Compound, Symmetry, System, Functional, Remark, Result, experiment
Ti₃Zn₂Al, "P4/mmm, tetragonal", -, PBEsol, without LO-TO splitting, top zone-centre optical mode 318 cm^-1, -
KNa2VO4, I-42m, at 2.5 GPa, r2SCAN, -, static dielectric constant 6.4, -
tetradymite-type Bi₂Te₂Se, "R3̄m, rhombohedral", under uniaxial strain of +1.5% in the [11̄00] direction, rVV10, without LO-TO splitting, top zone-centre optical mode 140 cm^-1, "Bi2Te2Se (R-3m): highest zone-centre phonon = 155 cm⁻¹ (at 10 K, by Raman scattering, on a single crystal)"
KAuCl₂, "P6₃/mmc, hexagonal", -, MS0, -, theoretical energy gap 4.08 eV, -
Ta₆AgSn, "Pm3̄, cubic", -, MS-PBEl, -, volume per atom 17.9 Å3/atom, -
ordered ZnS₀.₆Te₀.₄, "C2, monoclinic", "under uniaxial strain of +3% in the [010] direction, other dimensions fixed", PET-OMat-S (machine-learned potential), -, lowest optical phonon frequency at Γ (imaginary shown as negative) 69.42 cm^-1, -
CsCd2BO3BrCl, R3, -, r2SCAN, -, formation energy per atom -1.85 eV atom⁻¹, -
TaW₂Ge₆, "C222, orthorhombic", -, PET-OMat-S (machine-learned potential), -, K0 159 GPa, -
ZrAuCl₆, "P1̄, triclinic", -, r2SCAN+D3(BJ)-ATM, -, volume per atom 25.3 Å3/atom, -
CaAg₂GaGe, "I4mm, tetragonal", -, HSE06, -, theoretical energy gap 0.00 eV, -
Sc₂InN₃, "P3̄m1, trigonal", "-3.6% biaxial strain in (0001), no Poisson relaxation", r2SCAN, -, theoretical smallest direct gap 2.268 eV, -
ordered GaP₀.₆Sb₀.₄, "R3m, rhombohedral", "under uniaxial strain of +1.6% in the [112̄0] direction, other dimensions fixed", HSE06, -, theoretical smallest direct gap 0.297 eV; energy difference ΔE with respect to the unstrained lattice 2.826 meV atom⁻¹; σ_uniaxial (tensile > 0) 2.291 GPa, -
Be, P63/mmc, -, LDA, -, theoretical energy gap 0.00 eV, "band gap = 0 eV (a metal, no gap)"
MgPt₄ZnSb, "P4/mmm, tetragonal", -, PET-OMat-S (machine-learned potential), -, volume per atom 17.2 Å3/atom, -
VSe, "P6₃/mmc, hexagonal", "under uniaxial strain of +2% in the [0001] direction, other dimensions fixed", MACE-MPA-0 (machine-learned potential), not the ground state, lowest optical phonon frequency at Γ (imaginary shown as negative) 153.3 cm^-1, -
MgPb₂Sn₂Se₅, "Imm2, orthorhombic", -, TM, -, volume per atom 26.4 Å3/atom, -